We ran r2SCAN meta-GGA on Tl$_2$MoO$_6$ (space group C2/c, #15) and found that its theoretical direct gap E$_g$^dir is 1.07 eV.
In the lab, NaV2O4 (C2/c) shows a volume of 11.58 Å³/atom (293 K, diffraction). When NaV$_2$O$_4$ (space group Cmcm, #63) is calculated with r2SCAN meta-GGA, the volume is 10 Å3/atom.